Compound  Space group  System  experiment  Theory  Remark  Computed lowest direct bandgap [eV]
AlBN2  P3m1  -1.5% biaxial strain in the (0001) plane  -  GW (G0W0 from PBEsol)  -  6.362
Ga3Al3PAs5  P3m1  -  -  DFT (LDA)  -  1.033
3R-MoSSe  -  -  -  rSCAN  -  1.740
orthorhombic HInO2  Pmn21  -3.6% biaxial strain parallel to (001), zero out-of-plane strain  HInO2 (Pmn21): optical gap 3.7 eV (at an unstated temperature, by diffuse reflectance, on a powder)  PBE0@PBE  -  4.415
trigonal SeTe7W4  P3m1  -1% [1-100] uniaxial strain  -  HSE06@PBE  -  1.099
rhombohedral InO3Sc  R32  -  -  DFT-HSE06  -  4.540
orthorhombic KP3Sn3  Pnma  -3.6% [010] uniaxial strain  -  HSE06@PBE  -  1.896
hexagonal Ca5O6Zn  P-6m2  +1.5% equibiaxial strain in (0001)  -  HSE06@PBE  -  3.950
ScAlN2  P-6m2  -  -  GW (G0W0 from PBE)  -  2.731
cubic lanthanum aluminium oxide  -  +0.8% equibiaxial strain in (001)  unstrained LaAlO3 (R-3c): band gap 5.6 eV (single crystal, optical measurement)  PW91  -  3.561
trigonal Te  P3121  -  band gap 0.33 eV (hexagonal)  PBE+D3  doubtful: the gap is so narrow that the bands may be crossed or inverted  0.138
rhombohedral strontium carbonate  R-3c  in the unit cell of CaCO3  -  PBE0  -  8.046
trigonal Cd2Se3Zn  P3m1  -  Cd2Se3Zn (alloy, P63mc): band gap 1.99 eV (295 K, photoluminescence)  HSE06@PBE  -  1.488
SiC7  P-43m  +2.4% biaxial strain in the (001) plane, other dimensions held  -  GW (G0W0 from PBE)  -  3.584
tetragonal SrC2  I4/mmm  -  -  HSE06@PBE  -  3.765
rhombohedral CsH6KO6Sn  R3  +3% equibiaxial strain in (0001)  -  DFT (LDA)  -  3.473